DFT results

When Al2AsP (space group R3m) is calculated with PBEsol, the volume is 21.6 Å³/atom.
When titanium orthosilicate (space group I-4) (+3% biaxial strain in the (001) plane) is calculated with r2SCAN, the volume is 20.9 Å³/atom.
When Mg4Cd2TeSe5 (space group P1) (-2% uniaxial strain along [001]) is calculated with PBEsol, the volume is 27.7 Å³/atom.
When Ga4Al2N3As3 (space group P-4m2) is calculated with r2SCAN, the volume is 16.2 Å³/atom.
When SrMgPd2 (space group R-3m) is calculated with HSE06, the volume is 23.4 Å³/atom.
We ran vdW-DF-C09 on ScBiSb2Se2Te4 (space group Pm) (+1.5% biaxial strain in the (010) plane) and found that its volume is 30.5 Å³/atom.
We ran PBEsol on MgBe2ZnS4 (space group P-42m) (-1% biaxial strain in the (001) plane) and found that its volume is 17.1 Å³/atom.
We ran r2SCAN on In2Al3As3P2 (space group Imm2) (at 8 GPa) and found that its volume is 21.9 Å³/atom.
We ran HSE06+D3(BJ) on CuH4WNS4 (space group I-4) and found that its volume is 15.0 Å³/atom.
When HfFeGa5 (space group P4/mmm) is calculated with HSE12s, the volume is 15.8 Å³/atom.
We ran vdW-DF2 on Au2Cu3AgIn2 (space group C222) and found that its volume is 19.0 Å³/atom.
When marcasite-type ruthenium dinitride is calculated with r²SCAN-L, the volume is 9.1 Å³/atom.
When MnIn12 (space group Im-3) is calculated with PBEsol, the volume is 24.0 Å³/atom.
When Ni2B (space group I4/mcm) (+2.4% uniaxial strain along [001]) is calculated with OFR2, the volume is 8.6 Å³/atom. In experiments on unstrained Ni2B (I4/mcm), the volume is 8.82 Å³/atom (diffraction).
We ran PET-MAD-S 1.6 (machine-learned potential) on BaHfIrAl (space group F-43m) and found that its volume is 20.3 Å³/atom.
When CuPN2 (space group I-42d) is calculated with LDA, the volume is 9.3 Å³/atom.
When Sr2ZnAl3 (space group Cm) is calculated with PBEsol, the volume is 23.8 Å³/atom.
We ran PET-OMat-S+D3(BJ) (machine-learned potential) on InAl3P4 (space group P-4m2) (at 0.5 GPa) and found that its volume is 21.3 Å³/atom.
When Ga3Al3P2Sb4 (space group P3m1) is calculated with LDA, the volume is 25.3 Å³/atom.
We ran PBEsol on Ga4B2As3Sb3 (space group P3m1) (+0.5% biaxial strain in the (0001) plane) and found that its volume is 22.5 Å³/atom.
We ran SevenNet-0 (machine-learned potential) on Sr4ZnIn (space group P4/mmm) (-2.4% uniaxial strain along [001]) and found that its volume is 39.5 Å³/atom.
We ran GFN1-xTB (tight binding) on In2GaAlAs4 (space group P3m1) and found that its volume is 24.7 Å³/atom.
When MgCd2HgSe4 (space group I-42m) is calculated with HSE06, the volume is 28.4 Å³/atom.
We ran HSE06 on Sn7C (space group Pmm2) (-0.75% uniaxial strain along [001]) and found that its volume is 29.2 Å³/atom.